Computed values

Compound, Space group, Case, Theory, V/N [Å³ per atom], experiment
φ-AgIn2, I4/mcm, -, DFT (r2SCAN), 22.5, volume 22.17 Å³/atom (diffraction)
TaNbSe2S2, Pm, 2:2 superlattice, r2SCAN+D3(BJ), 20.9, -
BaMgSbH, P4/nmm, -, DFT (PBEsol), 24.4, -
Co2NiPdSi4, P1, 2 + 2 superlattice, DFT (PBEsol), 11.5, -
Cr2C (dichromium carbide), I4/mcm, -, SevenNet-0 (machine-learned potential), 8.7, -
Ba6SnGeO2, P4/mmm, 1 + 1 superlattice, SOGGA, 30.2, -
V2CoIrNi2Si6, Pc, 2:2 superlattice, hybrid DFT (HSE06), 13.5, -
Zr2WGe2, P4/mbm, -, DFT (PBEsol), 17.4, -